DFT results

crystal  symmetry  system  functional  volume per atom [Å³ per atom]  measured
C4H7BrINTe2  Cc, No. 9  under 3 GPa  PET-OMat-S (machine-learned potential)  14  -
Ni4Pd3Pt  I4/mmm, No. 139  -  SevenNet-l3i5 (machine-learned potential)  13  -
MgGeTe2  P4/mmm, No. 123  -  TPSSh  26  -
Y2MgSiN4  I-42m, No. 121  -  DFT-r2SCAN  14  -
Au6Si  P4/mmm, No. 123  -  DFT-PBEsol  17  -
ordered HfTe0.25Se0.75  C2, No. 5  (010)-plane biaxial strain: +0.8%  DFT-PBEsol  20  -
C10H12N2O8S2  P-1, No. 2  (001)-plane biaxial strain: -2%  PET-OMat-S+D3(BJ) (machine-learned potential)  10  unstrained C10H12N2O8S2 (P-1): volume 10.53 Å³/atom (diffraction)
In5ReLa  P4/mmm, No. 123  -  TM  24  -
SnTiBa2S6  P4mm, No. 99  -  DFT-PBEsol  24  -
A15 AuTi3  -  -  DFT-r2SCAN  16  volume 16.54 Å³/atom (diffraction)
Rb2RuI6  Fm-3m  -  DFT-r2SCAN  40  -
UV2  Fd-3m  +3% uniaxial strain along [001]  r2SCAN+SOC  16  -
ScCo2  Fd-3m  spins ferromagnetic  DFT-PBEsol  13  ScCo2 (Fd-3m): volume 13.63 Å³/atom (diffraction)
CBrN  Imm2  -  rev-vdW-DF2  24  -
Pb2SnS2Te  I4/mmm  -  DFT-PBEsol  27  -
Ti2SiBiTe2  P-4m2, No. 115  -  HSE06+D3(BJ)  20  -